First-principles data

1. HfTaC2 (11-20) (space group R-3m), 8.0 Å thin film: MACE-MPA-0 (machine-learned potential) surface energy 3.04 J/m2
2. ordered Mg0.5Zn0.5O, film with its surfaces parallel to the (11-20) planes, roughly 8 Å in thickness, a {110} face of the cubic parent, outermost magnesium substituted with nickel: DFT (PBEsol) electron affinity 5.07 eV
3. GaAlB2N4 (space group P3m1), (11-20) surface, 5.8 Å film: optB88-vdW theoretical smallest direct gap 2.010 eV
4. ordered ZnSe0.8Te0.2 (space group R3m): PET-OMat-S (machine-learned potential) formation energy -0.65 eV/atom
5. W3Ge2Si4 (space group C2/m): DFT (PBEsol) volume 13.9 Å³/atom
6. Heusler LuCu2In (110), 7.0 Å thin film: PET-OMat-S (machine-learned potential) surface energy 1.16 J/m2
7. GeSc2Te2S2 (space group I-4m2): MACE-MPA-0 (machine-learned potential) volume 25.1 Å³/atom
8. VSnS4 (space group P2/m), freestanding sheet, number of layers: 1: PBE+D3(BJ) cleavage energy 0.45 J/m2
9. AuTl2 (space group I4/mcm): SevenNet-0 (machine-learned potential) volume 26.8 Å³/atom; vs experiment: volume = 24.60 Å³/atom (diffraction)
10. Ti3NbAl2C2 (space group P3m1): DFT (PBE) lattice constant a 3.069 Å, lattice constant c 13.85 Å
11. ordered W0.5Mo0.5Se1.5Te0.5 (space group C2/m), freestanding sheet, 2 monolayers: HSE06@PBE theoretical smallest direct gap 1.660 eV
12. MgCdHgTe3 (space group C222): PBE+D3 hole mass (harmonic mean over directions) 0.195 m_e, energy of mixing from MgHg2Te3 and MgCd2Te3 in the I-4m2 structure -0.358 meV/atom
13. Cd2P3I (space group C2/c): PET-OMat-S (machine-learned potential) formation energy -0.26 eV/atom
14. hexagonal La2O2S (space group P-3m1), (11-20) surface, 10.2 Å film: PBE0@PBE theoretical band gap 4.39 eV
15. Tl2WCl6 (space group Fm-3m), (110) surface, 7.1 Å film: DFT (PBEsol) work function 4.55 eV
16. CuBiS2 (space group Pnma), (100) surface, 9.2 Å film: DFT (PBEsol) ionization energy 4.37 eV
17. Si5C3Ge2 (space group Cm), neutral Si antisite on the C site (Si_C) (site 1 of 3), 30-atom cell, chemical potentials of the pure elements: DFT (PBE) formation energy 1.45 eV
18. CrPd3Co2O6 (space group C2/m): DFT (PBEsol) net magnetic moment 0.25 μB/atom
19. TiNb3Ru6Al2 (space group P-3m1): DFT (PBEsol) volume 14.5 Å³/atom
20. Mn (space group Fm-3m), (111) surface, 14.0 Å film: DFT (PBEsol) (remark: doubtful) work function 5.16 eV; vs experiment: Mn (I-43m): work function = 3.76 eV (photoelectric)
21. ZnSnN2 (space group P-6m2), (11-20) surface, 3.7 Å film: DFT (PBE) mean distance to the nearest neighbour 2.036 Å, distance between the film's outermost nuclei 2.024 Å, shortest distance between two atoms 1.996 Å
22. Re2RuPtSi2 (space group Pmn2_1), neutral Si vacancy (V_Si) (next to 3 Pt, 5 Re and 1 Ru), supercell of 24 atoms: DFT (PBEsol) density of states within about 0.4 eV of the Fermi level 0.579 states/eV per atom
23. Ga4Lu3InO12 (space group R3): DFT (PBEsol) (remark: doubtful: the cell and its end members may not have kept one structure) energy of mixing from GaLuO3 and GaInO3 in the R3 structure 3.375 meV/atom
24. NiO8Cl2 (space group R-3), freestanding sheet, number of layers: 1: LDA+U net magnetic moment 0.18 μB/atom